{"compound": "rhombohedral Bi₂Ag₃Rb₃", "space_group": "R3̄m", "method": "r2SCAN+rVV10", "net magnetic moment [μB/atom]": 0.00}
{"compound": "rhombohedral Rb₂Ni₂Se₃O₉", "space_group": "R3m", "method": "r2SCAN+U", "net magnetic moment [μB/atom]": 0.00}
{"compound": "trigonal YLaCl₆", "space_group": "P3̄", "method": "r2SCAN", "net magnetic moment [μB/atom]": 0.00}
{"compound": "KTiF3", "space_group": "C2/m", "method": "r2SCAN+U", "net magnetic moment [μB/atom]": 0.00}
{"compound": "NaCl-type neodymium nitride", "method": "r2SCAN", "remark": "4f moments left out", "net magnetic moment [μB/atom]": 0.00, "experiment": "saturation moment per atom 1.55 μB (NaCl type, 0 K)"}
{"compound": "Co2FeSb3O12", "space_group": "P21/c", "method": "r2SCAN+U", "net magnetic moment [μB/atom]": 0.00}
{"compound": "orthorhombic Ru₂ThP₂", "space_group": "Pnma", "method": "r2SCAN", "net magnetic moment [μB/atom]": 0.00}
{"compound": "tetragonal AgRuPu₂", "space_group": "P4/mmm", "method": "PBE", "net magnetic moment [μB/atom]": 1.09}
{"compound": "rhombohedral Bi₂NiEr₂", "space_group": "R3m", "method": "r2SCAN", "remark": "4f moments left out", "net magnetic moment [μB/atom]": 0.00}
{"compound": "tetragonal Cu₂SrP₄", "space_group": "I4/mmm", "method": "HSEsol", "net magnetic moment [μB/atom]": 0.00}
{"compound": "orthorhombic Ir₄EuGe₂", "space_group": "Cmmm", "method": "r2SCAN", "net magnetic moment [μB/atom]": 0.96}
{"compound": "Li6Ge3IrO12", "space_group": "P1", "method": "r2SCAN", "net magnetic moment [μB/atom]": 0.00}
{"compound": "hexagonal TaTiScB₆", "space_group": "P6̄m2", "method": "PBE", "net magnetic moment [μB/atom]": 0.00}
{"compound": "trigonal Ge₃As₂", "space_group": "P3̄m1", "method": "r2SCAN", "net magnetic moment [μB/atom]": 0.00}
{"compound": "cubic Ni₈Mn₅Ge₃", "space_group": "Pm3̄m", "method": "r2SCAN+rVV10", "remark": "the magnetic order is undecided", "net magnetic moment [μB/atom]": 1.44}
{"compound": "triclinic B₇O₉F₃", "space_group": "P1", "method": "r2SCAN+rVV10", "net magnetic moment [μB/atom]": 0.00}
{"compound": "orthorhombic MgSr₂P₂", "space_group": "Cmc2₁", "method": "HSE06", "net magnetic moment [μB/atom]": 0.00}
{"compound": "FeGa2", "space_group": "I4/mmm", "method": "r2SCAN", "net magnetic moment [μB/atom]": 0.00}
{"compound": "tetragonal Ir₅FeMnZr", "space_group": "P4/mmm", "method": "r2SCAN", "net magnetic moment [μB/atom]": 0.00}
{"compound": "tetragonal AlCu₂BS₄", "space_group": "I4̄2m", "method": "HSE06", "net magnetic moment [μB/atom]": 0.00}
{"compound": "trigonal lutetium oxyselenide", "space_group": "P3̄m1", "method": "r2SCAN", "net magnetic moment [μB/atom]": 0.00}
{"compound": "hexagonal VLiF₃", "space_group": "P6₃22", "method": "r2SCAN+U", "net magnetic moment [μB/atom]": 0.60}
{"compound": "orthorhombic Cu₂LiO₂", "space_group": "Pnma", "method": "r2SCAN", "net magnetic moment [μB/atom]": 0.00}
{"compound": "CuCr2Se4", "space_group": "P-3m1", "method": "r2SCAN", "net magnetic moment [μB/atom]": 0.73, "experiment": "CuCr2Se4 (Fd-3m): saturation moment per atom 0.68 μB (5 K, magnetometry)"}
{"compound": "rhombohedral strontium tellurite", "space_group": "R3m", "method": "r2SCAN", "net magnetic moment [μB/atom]": 0.00}
{"compound": "LaCdAs2", "space_group": "P21/m", "method": "r2SCAN+rVV10", "net magnetic moment [μB/atom]": 0.00}
{"compound": "monoclinic potassium hexachlorotungstate(IV)", "space_group": "C2/m", "method": "r2SCAN+U", "net magnetic moment [μB/atom]": 0.00}
{"compound": "antiperovskite AlLu₃C", "space_group": "Pm3̄m", "method": "r2SCAN", "net magnetic moment [μB/atom]": 0.00}
{"compound": "monoclinic RuSc₂Si₂", "space_group": "C2/m", "method": "r2SCAN", "net magnetic moment [μB/atom]": 0.00}
{"compound": "Y4AsP2", "space_group": "P2/m", "method": "PBE", "net magnetic moment [μB/atom]": 0.00}
{"compound": "orthorhombic SrTlBr₃", "space_group": "Pnma", "method": "r2SCAN+rVV10", "net magnetic moment [μB/atom]": 0.00}
{"compound": "scheelite-type W₂YbNaO₈", "space_group": "I4̄", "method": "r2SCAN", "remark": "the magnetic order is undecided", "net magnetic moment [μB/atom]": 0.08}